Calculated properties

HSE06 hybrid DFT run on cubic perovskite CsCdBr3 (Pm-3m) finished: theoretical bandgap energy = 1.91 eV [experimental value: CsCdBr3 (P63/mmc): optical gap = 4.1 eV (experimental value quoted from earlier work)]
DFT (PBEsol) run on FeNiTe2 (P-3m1), -3.6% biaxial strain in the (11-20) plane finished: lattice parameter a = 3.823 Å, c lattice constant = 5.030 Å, mass density = 9.331 g/cm³, average distance from each atom to its closest neighbor = 2.510 Å, minimum distance from Te to its nearest neighbors = 2.508 Å, maximum distance from Te to its first-shell neighbors = 2.623 Å
GW (G0W0@LDA) run on hafnia (HfO2) (P42/nmc, tetragonal) finished: theoretical bandgap energy = 6.44 eV [experimental value: HfO2 (monoclinic, P21/c): band gap = 5.8 eV]
SevenNet-l3i5 (machine-learned potential) run on SiTa (P63/mmc) (remark: doubtful: it relaxed to a cell whose proportions differ from the given one's by over 8%) finished: K0 = 180 GPa
TPSS run on AlIn2GaN4 (Cm), +0.75% shear strain between [010] and [100] finished: theoretical bandgap energy = 0.65 eV
PET-OMAD-S (machine-learned potential) run on GaAl2Sb2As (P3m1, trigonal), +3% (10-10) biaxial strain finished: energy difference ΔE with respect to the unstrained lattice = 15.29 meV atom⁻¹, mean in-plane stress (negative in compression) = 2.975 GPa
PET-OMat-S (machine-learned potential) run on BaZrNi10 (P6/mmm, hexagonal) finished: K0 = 139 GPa
PBE+D3(BJ) run on ZrSnSe4 (P-3m1) finished: lattice parameter a = 3.788 Å, c lattice constant = 24.16 Å, mass density = 5.817 g/cm³, average distance from each atom to its closest neighbor = 2.706 Å
r2SCAN meta-GGA run on cuprite (copper(I) oxide), -1.5% uniaxial deformation along [001] finished: theoretical bandgap energy = 0.64 eV [experimental value: unstrained Cu2O (cubic, Pn-3m): band gap = 2.17 eV (298 K)]
revTPSS run on V3Ti2Ge3 (P63/mcm, hexagonal) finished: density of electronic states g(E) within roughly 0.4 eV on either side of the Fermi level = 0.802 states/eV per atom, spin polarization around the Fermi energy = 14.19 %, largest local magnetic moment (spin contribution) = 0.853 μB
PBE+D3(BJ) run on trigonal Se (P3121) (remark: doubtful: it relaxed to a cell whose proportions differ from the given one's by over 8%) finished: atomic volume = 24.3 Å³/atom [experimental value: volume = 27.10 Å³/atom (diffraction)]
PBE+D3(BJ) run on VAsCl (Amm2, orthorhombic), -1.5% (100) biaxial strain finished: density of electronic states g(E) within roughly 0.4 eV on either side of the Fermi level = 0.652 states/eV per atom, spin polarization around the Fermi energy = 6.56 %, energy difference ΔE with respect to the unstrained lattice = 2.984 meV atom⁻¹, mean in-plane stress (negative in compression) = -1.893 GPa
PET-OMat-S (machine-learned potential) run on CsTlTiF6 (P3m1, trigonal), -2% uniaxial deformation along [11-20] finished: energy difference ΔE with respect to the unstrained lattice = 0.563 meV atom⁻¹, uniaxial stress (tension positive) = -0.448 GPa
PBE+D3 run on In2GaAlO6 (Cm) (remark: doubtful: it includes the strain energy of another functional's geometry) finished: E_f = -1.92 eV per atom
DFT (PBE) run on ScBi2FeO6 (C2/m, monoclinic) finished: magnetic moment = 0.29 μ_B/atom
r2SCAN meta-GGA run on LaIn2Sn (P4/mmm, tetragonal) finished: K0 = 56 GPa
DFT (PBEsol) run on ordered Ga0.25Al0.75N (Pm, monoclinic), +1% (010) biaxial strain finished: lattice parameter a = 5.094 Å, length of lattice vector b = 3.112 Å, c lattice constant = 5.472 Å, mass density = 3.957 g/cm³, average distance from each atom to its closest neighbor = 1.905 Å, minimum distance from N to its nearest neighbors = 1.893 Å
DFT (PBE) run on GaAl2P3 (P3m1, trigonal) finished: low-frequency dielectric constant = 11.2
DFT (PBEsol) run on Hf2ZrSiO8 (Amm2, orthorhombic) finished: atomic volume = 10.7 Å³/atom
PET-MAD-S 1.6 (machine-learned potential) run on Zr3Mo2N5 (R-3m, rhombohedral), -1.5% (0001) biaxial strain finished: atomic volume = 11.1 Å³/atom
DFT (PBE) run on Al6P2NAs3 (P31m, trigonal) finished: lowest ω_opt(Γ) (< 0 if imaginary) = 95.79 cm⁻¹
r2SCAN meta-GGA run on PbRuO3 (Pm-3m, cubic), under 2.5 GPa pressure finished: N(EF) = 0.257 states/eV per atom, spin polarization around the Fermi energy = -56.77 %, largest local magnetic moment (spin contribution) = 1.192 μB
optB88-vdW run on ordered Hf0.2Ti0.8Se2 (P-3m1, trigonal) finished: density of electronic states g(E) within roughly 0.4 eV on either side of the Fermi level = 0.271 states/eV per atom
r2SCAN meta-GGA run on LiNbS3 (R3c, rhombohedral), biaxially strained by -4.5% in the (0001) plane, cell otherwise fixed finished: CBM effective mass = 0.65 m_0
vdW-DF run on ordered W0.75Mo0.25Se2 (Pmm2, orthorhombic), -0.75% (010) biaxial strain finished: theoretical minimum vertical band gap = 1.130 eV
SevenNet-0 (machine-learned potential) run on ordered Hg0.25Mg0.75S0.5Se0.5 (P3m1, trigonal) finished: K0 = 47 GPa
MACE-MPA-0 (machine-learned potential) run on ordered Mg0.2Hg0.4Zn0.4S (Imm2, orthorhombic) finished: K0 = 57 GPa
DFT (PBEsol) run on Cd7Sn (P4/mmm, tetragonal) finished: lowest ω_opt(Γ) (< 0 if imaginary) = 26.56 cm⁻¹
PET-OMAD-S (machine-learned potential) run on ordered In2.5Al0.5NSb2 (P3m1, trigonal) finished: atomic volume = 26.4 Å³/atom
DFT (PBEsol) run on ordered MnSe0.5Te0.5, atomically thin sheet finished: density of electronic states g(E) within roughly 0.2 eV on either side of the Fermi level = 0.566 states/eV per atom, spin polarization around the Fermi energy = 43.67 %, largest local magnetic moment (spin contribution) = 1.478 μB
EAM (force field) run on FeCo3 (Pm-3m) finished: aggregate compressional wave velocity VP = 5.158 km/s, aggregate shear-wave velocity VS = 2.425 km/s, ΘD (elastic) = 362.5 K
PBE+D3(BJ) run on ordered AlSe0.5S0.5 (P-6m2, hexagonal), -1.2% (0001) biaxial strain finished: out-of-plane strain normal to (0001) = 0.605 %